Task: estimate the GGA-PBEsol result for orthorhombic LuFeO3 (space group Pnma) (compare: mixture).
Answer: V_0 (PBEsol) 10.66 Å³/atom, PBEsol formation energy -2.443 eV atom⁻¹ and largest magnetic moment on any atom in GGA-PBEsol 3.42 μ_B
Measurements on it find a volume of 10.94 Å³/atom (diffraction).

Task: estimate the optB86b-vdW result for 2H-NbLiSe2.
Answer: enthalpy of formation -1.12 eV atom⁻¹